Formula; Symmetry; System; experiment; Theory; Remark; Cell volume per atom [Å³/atom]
hcp indium metal; -; -; In (I4/mmm): volume = 26.14 Å³/atom (diffraction); r2SCAN; -; 27
tetragonal lead(II) titanate; -; -; volume = 12.68 Å³/atom (298 K, diffraction); PBEsol; doubtful: it relaxed to a cell whose proportions differ from the given one's by over 8%; 13
AlGaSSe2; Imm2, #44; 1 + 1 superlattice; -; HSE06; -; 28
MnCo3Al2Ga2; P4/mmm; 4 + 4 superlattice; -; PBEsol; -; 12
CrMoP2; P-3m1; 3 + 3 superlattice; -; MACE-MPA-0 (machine-learned potential); -; 13
ordered Ba0.5Sr0.5AuSi; P-6m2, #187; 4 + 4 superlattice; -; r2SCAN; -; 26
In8BiSb; P-3m1, #164; 2 + 2 superlattice; -; r2SCAN; doubtful: differences from other cells or methods may come from unequal k-meshes, smearings or other settings; 27
anatase-type ZrO2; I41/amd; -; ZrO2 (P21/c): volume = 11.70 Å³/atom (diffraction); CHGNet 0.3.0 (machine-learned potential); -; 15
LuScH2Br4; P-3m1, #164; 2 + 2 superlattice; -; r²SCAN+D3(BJ); -; 20
americium(III) oxychloride; P4/nmm, #129; -; volume = 18.08 Å³/atom (diffraction); PBEsol; -; 17
bismuth orthoniobate; P2/c, #13; -; BiNbO4 (P-1): volume = 13.55 Å³/atom (diffraction); PBEsol; -; 13
IrGaSi; P2/c; 2 + 2 superlattice; -; PET-OMAD-S (machine-learned potential); -; 15